With r²SCAN+rVV10, we obtain for wurtz-kesterite Li2CoSnS4 a largest atomic spin magnetic moment of 2.462 μ_B.
Calculations on a film, in (10-10) orientation, of GdPdSb (approximately 8 Å thick, with Ni on the outermost Pd sites) with r2SCAN yield a largest atomic spin magnetic moment of 6.837 μ_B.
Calculations on scheelite-type praseodymium orthoarsenate with r2SCAN yield a largest atomic spin magnetic moment of 1.929 μ_B.
Calculations on tetragonal TmCrO4 (space group I4_1/amd) with HSE06 (remark: doubtful: the run may have ended in a false, metastable or unconverged electronic or spin state) yield a largest atomic spin magnetic moment of 1.945 μ_B.
With PBEsol, we obtain for monoclinic Cu2NiSnO4 (space group P2/m) a largest atomic spin magnetic moment of 1.524 μ_B.
With HSE12s, we obtain for SnNi2S3 (space group P-3m1) (remark: doubtful: it relaxed to a cell whose proportions differ from the given one's by over 8%) a largest atomic spin magnetic moment of 1.688 μ_B.
Calculations on rhombohedral RbCrSe2 (space group R3m) with r2SCAN yield a largest atomic spin magnetic moment of 3.212 μ_B.
Calculations on trigonal Ba3Ti2MnO9 (space group P-3m1) with vdW-DF2 yield a largest atomic spin magnetic moment of 2.544 μ_B.
With PBEsol, we obtain for the (11-20) facet of rhombohedral La2FeSnO6 (space group R-3) (8.7 Å slab) (remark: not the ground state) a largest atomic spin magnetic moment of 3.714 μ_B.
With r2SCAN, we obtain for cubic K2VBr6 (space group Fm-3m) a largest atomic spin magnetic moment of 1.207 μ_B.
With PBEsol, we obtain for Li2BaMnV2O8 (space group P-3) a largest atomic spin magnetic moment of 4.053 μ_B.
Calculations on triclinic LiCoSO4F (space group P-1) with LDA yield a largest atomic spin magnetic moment of 2.570 μ_B.
With PBEsol, we obtain for orthorhombic Ba2MnTe3 (space group Pnma) (remark: not the ground state) a largest atomic spin magnetic moment of 4.204 μ_B.
With PBEsol, we obtain for rhombohedral NaSr3RuO6 (space group R-3c) (remark: not the ground state) a largest atomic spin magnetic moment of 1.622 μ_B.
Calculations on the (100) facet of tetragonal UCuBi2 (space group P4/nmm) (4.5 Å slab) with HISS (remark: not the ground state) yield a largest atomic spin magnetic moment of 2.682 μ_B.
Calculations on trigonal KGeVCl6 (space group P312) with sX-LDA yield a largest atomic spin magnetic moment of 2.001 μ_B.
Calculations on Mo substituting for P in CuPN2 (space group I-42d) (6.25% Mo) with HLE17 (remark: doubtful: differences from other cells or methods may come from unequal k-meshes, smearings or other settings) yield a largest atomic spin magnetic moment of 0.975 μ_B.
With r2SCAN, we obtain for elpasolite cesium sodium iron chloride a largest atomic spin magnetic moment of 4.072 μ_B. When it is measured, the ordered moment is 3.4 μB (for Fe, 1.5 K, neutron powder diffraction).
Calculations on tetragonal Ca8Al11NiO26 (space group P-4) with PBEsol yield a largest atomic spin magnetic moment of 1.827 μ_B.
Calculations on the (101) facet of tetragonal IrCo4Al5 (space group P4/mmm) (11.2 Å slab) with HSE12s yield a largest atomic spin magnetic moment of 1.985 μ_B.
With r2SCAN, we obtain for a 2D sheet of monoclinic MnRhCl6 (space group C2) (2-layer slab) a largest atomic spin magnetic moment of 3.849 μ_B.
With HSE06, we obtain for the (001) facet of orthorhombic Fe2GeO5 (space group Cmcm) (4.7 Å slab) a largest atomic spin magnetic moment of 3.635 μ_B.
With HSE06, we obtain for the (101) facet of tetragonal Mn2GeSe4 (space group I-42m) (10.1 Å slab) (remark: not the ground state) a largest atomic spin magnetic moment of 4.513 μ_B.
Calculations on orthorhombic Ca3Mn2O7 (space group Cmc2_1) with PBEsol (remark: not the ground state) yield a largest atomic spin magnetic moment of 2.456 μ_B.